Simulation summary

At the DFT-HSE06 level, TiNb5NiPt (Pmm2) (+1.5% biaxial strain in the (100) plane, other dimensions held) shows a theoretical band-gap energy of 0.00 eV. According to HSE12, ZrTiFe₂Ir₂In₂ (#115) has a theoretical minimum direct energy gap of 1.530 eV. At the GAM level, AgSbS₂ (#99) (remark: without LO-TO splitting) shows a highest optical phonon frequency at Γ of 367 cm⁻¹. At the DFT-HSE06 level, CsHgTlCl₆ (#149) (under uniaxial strain of +3% in the [11-20] direction) shows a theoretical minimum direct energy gap of 3.299 eV, an E_strained − E_unstrained of 0.527 meV per atom and a uniaxial stress (tension positive) of 0.193 GPa. According to PBE0, Li₂InScSSe₃ (#1) has a theoretical minimum direct energy gap of 4.235 eV. At the PET-OMat-S+D3(BJ) (machine-learned potential) level, AgAuS (P1) (P1 order with 62% unlike pairs) shows a Debye temperature from elastic constants of 107.7 K. At the DFT-PBEsol level, Y₂CoCuO₆ (#148) shows a ΔEf of -2.23 eV/atom. According to DFT-r2SCAN, BaFeMnP2 (I-4m2) (remark: doubtful) has a ΔEf of -0.87 eV/atom. According to revPBE0, ZrTe₅ (#63) (under uniaxial strain of -1.5% in the [001] direction) has a theoretical band-gap energy of 0.54 eV. Experimentally, unstrained ZrTe5 (Cmcm) has a band gap of 0.04 eV (255 K, ARPES). According to DFT (LDA), Cr₃AlN₂ (#194) (remark: doubtful: it includes the strain energy of another functional's geometry) has a ΔEf of -0.49 eV/atom. According to MACE-MPA-0 (machine-learned potential), Sc₂InP (#166) has a cell volume per atom of 22.2 Å³ per atom. According to DFT-PBEsol, Ba₂SrHf₃O₉ (#123) (3 GPa) has a cell volume per atom of 14.0 Å³ per atom. At the PET-OMat-S (machine-learned potential) level, Sc₂Au (#139) shows a cell volume per atom of 21.6 Å³ per atom. According to AM05, parawollastonite-type CdSiO₃ (under uniaxial strain of +2% in the [010] direction) has an effective mass of electrons of 0.38 m_0. According to DFT-PBEsol, PbAl₂ZrO₆ (#123) (remark: doubtful) has a hole effective mass (harmonic mean over directions) of 0.454 m_0. According to PBE+U, RbK₂CoF₅ (#127) has a highest spin magnetic moment among all atomic sites of 2.730 μB. At the DFT (LDA) level, C14H16Cl2N2O6 (P-1) shows a theoretical band-gap energy of 1.39 eV. At the HSE06+D3 level, GaBN₂ (#187) shows a lattice constant a of 2.913 Å, a c of 7.266 Å, a D_calc of 3.375 g/cm3, a mean nearest-neighbour distance of 1.682 Å, a min. Ga–1NN distance of 1.682 Å and a maximum distance from Ga to its first-shell neighbors of 1.682 Å. According to LDA (VWN), TiTaFeCo (#216) (-3% biaxial strain in (001), no Poisson relaxation) has a density of states within about 0.2 eV of the Fermi energy of 1.304 states/eV per atom, a mean Fermi velocity ⟨vF⟩ of 2.839 10⁵ m/s and a highest spin magnetic moment among all atomic sites of 0.000 μB. At the DFT-PBEsol level, Ba₃CaRh₂O₈ (#164) shows a cell volume per atom of 16.0 Å³ per atom. At the PET-OMat-S (machine-learned potential) level, Pb₂VO₄ (#139) shows a cell volume per atom of 14.4 Å³ per atom. At the DFT-HSE06 level, Ga₂Se₃ (#169) (using the Ga₂S₃ cell parameters) shows a theoretical band-gap energy of 2.09 eV. Experimentally, unstrained Ga2Se3 (phase not stated) has a band gap of 1.9 eV. According to DFT-PBEsol, TiNb11 (Cmmm) has a bulk modulus B of 175 GPa. At the HSE06+D3(BJ) level, CN₂OSe₂ (#19) (1 GPa) shows a theoretical band-gap energy of 1.83 eV. According to r2SCAN+SOC, Cu₃IrIn₈ (#221) (remark: doubtful) has a density of states within about 0.4 eV of the Fermi energy of 0.404 states/eV per atom. At the DFT-PBEsol level, Zn5Al2 (I4/mmm) (at 2.5 GPa) shows a R at 589 nm of 76.70 %, a n(589 nm) of 3.395, a k at 589 nm of 6.242, a n(193 nm) of 0.186 and a k at 193 nm of 1.939. At the DFT-r2SCAN level, Mn₂B₃ (#63) (ferromagnetic order) shows a net spin moment of 0.85 μB/atom. According to DFT-r2SCAN, V₆C₃P (#146) has a density of states within about 0.2 eV of the Fermi energy of 0.681 states/eV per atom. At the DFT-HSE06 level, Y₄Rh₂Co₂BC (#139) (under uniaxial strain of -1.5% in the [001] direction) (remark: doubtful) shows an E_strained − E_unstrained of 3.789 meV per atom and a uniaxial stress (tension positive) of -4.618 GPa. At the DFT-HSE06 level, Pt₃Ga₂ (#164) shows a theoretical band-gap energy of 0.00 eV. At the DFT-PBEsol level, Cd₅S₄Se (#87) (+2% [001] uniaxial strain, lateral dimensions fixed) shows a R at 589 nm of 32.77 %, a n(589 nm) of 3.663, a k at 589 nm of 0.229, a n(193 nm) of 1.424 and a k at 193 nm of 1.994. According to DFT-PBEsol, Ag2Se (Pn-3m) has a hole effective mass (harmonic mean over directions) of 0.707 m_0, a stiffness matrix element C11 of 43.97 GPa, a stiffness matrix element C12 of 44.55 GPa and a stiffness matrix element C44 of -1.89 GPa. As measured, Ag2Se (P212121) has a hole mass of 0.54 m_e.